Computed values

Crystal  Space group  experiment  Theory  Volume [A^3/atom]
NaNbS2  P6_3/mmc  volume 17.81 Å³/atom (diffraction)  r²SCAN+rVV10  17.7
Li2YScGe2  P-4m2  -  r2SCAN  18.9